DFT results

tetragonal Ga5PAs4 (I-4m2, no. 119), in the In5PAs4 lattice | PET-OMAD-S+D3(BJ) (machine-learned potential) | lowest optical phonon at the zone centre (negative if imaginary) 55.95 cm⁻¹
orthorhombic Ca2Co2BSi (Immm, no. 71), -1% isotropic strain within the (100) plane | PBEsol | volume 17.2 Å³/atom
Ir5Al4Ge (P4/mmm) | PBEsol (remark: doubtful) | density of states within about 0.2 eV of the Fermi level 0.338 states/eV per atom
rock-salt silver(I) chloride (Fm-3m, no. 225), uniaxially strained by +1.6% along [111], zero transverse strain | PBEsol | static dielectric constant 13.3; vs experimental value: unstrained AgCl (Fm-3m): static permittivity 12.3 (at 2 MHz)
Ba2CuAgN (P4/mmm) | WC | volume 24.0 Å³/atom
monoclinic K4Pd2TeSe3 (Cm, no. 8) | PBEsol (remark: doubtful) | hole mass (harmonic mean over directions) 1.822 m_e
trigonal In2PAs (P3m1, no. 156) | PBEsol | volume 26.7 Å³/atom
tetragonal NaAgAl2S4 (I-4, no. 82) | r2SCAN+rVV10 | volume 21.6 Å³/atom
tetragonal Pt4Zn (I4/m, no. 87) | PBEsol | density of states within about 0.2 eV of the Fermi level 1.075 states/eV per atom | shear modulus (Hill average) 63.56 GPa | Young's modulus (Hill average) 175.8 GPa | elastic constant C11 315.6 GPa | elastic constant C12 214.8 GPa | elastic constant C13 220.3 GPa
tetragonal In3Sc2Au2Zn (P-4m2, no. 115) | sX-LDA | density of states within about 0.2 eV of the Fermi level 0.370 states/eV per atom
trigonal ZrSn2O6 (P-31m, no. 162) | PBEsol | formation energy -2.24 eV/atom
orthorhombic Zn4SSe2Te (Pmm2, no. 25) | HISS | theoretical smallest direct gap 2.477 eV
orthorhombic KNaCuAs (Ama2, no. 40) | PBEsol | formation energy -0.30 eV/atom
rock-salt tin monotelluride, -2.25% [001] uniaxial strain | LDA (remark: without LO-TO splitting) | highest zone-center phonon frequency 59 cm-1; vs experimental value: unstrained SnTe (rock salt, Fm-3m): zone-centre TO phonon 3.2 meV, or 25.8 cm⁻¹ (4 K)
monoclinic Au8Mn3Cu (C2/m, no. 12) | HISS (remark: doubtful: the cell and its end members may not have kept one structure) | energy of mixing from Au2Cu and Au2Mn in the I4/mmm structure 21.15 meV/atom
CuNbF6 (Fm-3m) | PBE0 | volume 17.7 Å³/atom
cubic Ti2RuCu (Fm-3m, no. 225) | LDA | volume 13.7 Å³/atom
rhombohedral Ba2AuSi (R3m, no. 160) | PBEsol | bulk modulus 16 GPa
orthorhombic Rb2TlI3 (Immm, no. 71), -1.5% isotropic strain within the (001) plane | HISS+SOC | volume 47.3 Å³/atom
hexagonal TaSi2C3 (P63mc, no. 186) | MS-PBEl | density of states within about 0.4 eV of the Fermi level 0.277 states/eV per atom
monoclinic NiAgCu2 (P2/m, no. 10) | EAM (force field) | volume 13.3 Å³/atom
monoclinic Cd3Zn2STe4 (Cm, no. 8) | HSE06 | formation energy -0.63 eV/atom
hexagonal Mo2BP (P63/mmc, no. 194) | r2SCAN | density of states within about 0.2 eV of the Fermi level 0.557 states/eV per atom
Rb4TeSe (P4/mmm) | DD-PBE0 | theoretical smallest direct gap 3.680 eV
SnSi3O8 (C2/m) | r2SCAN | shear modulus (Hill average) 177.2 GPa | Young's modulus (Hill average) 439.8 GPa | Poisson's ratio (Hill average) 0.241 | longitudinal speed of sound in a polycrystal 9.975 km/s | transverse speed of sound in a polycrystal 5.829 km/s
monoclinic InGa3As3Sb (Pm, no. 6) | PBEsol | formation energy -0.20 eV/atom
monoclinic NaLi3H4Se4 (C2, no. 5) | r2SCAN | static dielectric constant 5.2
tetragonal SrPd2P4 (I4/mmm, no. 139) | LDA (remark: doubtful: it includes the strain energy of another functional's geometry) | formation energy -0.68 eV/atom
cubic TiRhAs (F-43m, no. 216) | LAK | volume 17.3 Å³/atom; vs experimental value: TiRhAs (Pnma): volume 14.88 Å³/atom (diffraction)
tetragonal BeCdSe2 (I-42d, no. 122) | PBEsol | hole mass (harmonic mean over directions) 0.353 m_e | shear modulus (Hill average) 29.01 GPa | Young's modulus (Hill average) 75.63 GPa | elastic constant C11 95.41 GPa | elastic constant C12 52.84 GPa | elastic constant C13 51.02 GPa
tetragonal KNaZn2P2 (P4mm, no. 99) | HSE06 | theoretical smallest direct gap 1.520 eV
tetragonal La2AuO2 (I4/mmm, no. 139) | HSE06 | theoretical band gap 0.00 eV